First-principles data

WTi3N2 (space group Imm2, no. 44); r²SCAN; mean atomic volume 12 A^3/atom
Ru6Nb2B (space group Fm-3m, no. 225); GGA-PBEsol; mean atomic volume 13 A^3/atom
LaS2 (space group C2/m); HSE06; mean atomic volume 26 A^3/atom; vs measured: LaS2 (Pnma): volume = 22.93 Å³/atom (diffraction)
Ca2HfZrSb3P (space group Pm); rev-vdW-DF2; mean atomic volume 26 A^3/atom
AlZn2 (space group Cmmm, no. 65); SCAN+rVV10; mean atomic volume 15 A^3/atom
K2SnH6 (space group P-3m1); HSE06; mean atomic volume 15 A^3/atom
manganese aluminum (space group Pm-3m, no. 221), -1% biaxial strain in the (111) plane; r²SCAN; mean atomic volume 14 A^3/atom
In5N4P (space group R3m, no. 160), -1.5% uniaxial strain along [0001]; HSE06; mean atomic volume 17 A^3/atom
Nb2WZrN4 (space group P3m1, no. 156); OFR2; mean atomic volume 11 A^3/atom
silver indium telluride (space group I-42m, no. 121), +0.5% biaxial strain in the (110) plane; GGA-PBEsol; mean atomic volume 33 A^3/atom; vs measured: unstrained AgInTe2 (I-42d): volume = 33.02 Å³/atom (diffraction)
Ta4NiAl (space group I422); r2SCAN+rVV10; mean atomic volume 16 A^3/atom
V2TiC (space group Cmcm, no. 63); HSE06; mean atomic volume 11 A^3/atom
boron monoselenide (space group R-3m, no. 166), -0.8% biaxial strain in the (0001) plane; r2SCAN+D3(BJ) (remark: doubtful: the cell may not be fully relaxed); mean atomic volume 16 A^3/atom
ZrHf2S6 (space group Cm, no. 8); GGA-PBEsol; mean atomic volume 22 A^3/atom
half-Heusler PtHfGe, at 5 GPa; PET-OMat-S (machine-learned potential); mean atomic volume 19 A^3/atom
GaHf2C (space group R-3m, no. 166), -0.75% uniaxial strain along [11-20]; GGA-PBEsol; mean atomic volume 16 A^3/atom